{"formula": "MoGeSi", "sg": "I4mm", "xc": "BEEF-vdW", "atomic volume [Å³/atom]": 14}
{"formula": "In3As2", "sg": "R-3m", "case": "on the lattice of Sc3As2", "xc": "HSE12s", "density of states N(E) averaged over approximately E_F ± 0.2 eV [states/eV per atom]": 0.309}
{"formula": "PbGeO4", "sg": "I41md", "xc": "r2SCAN+rVV10", "calculated band gap [eV]": 0.4}
{"formula": "antimonselite (antimony triselenide)", "case": "-3% biaxial strain in the (100) plane", "xc": "HSE06+D3", "atomic volume [Å³/atom]": 27, "lab value": "unstrained Sb2Se3 (Pnma): volume = 27.09 Å³/atom (diffraction)"}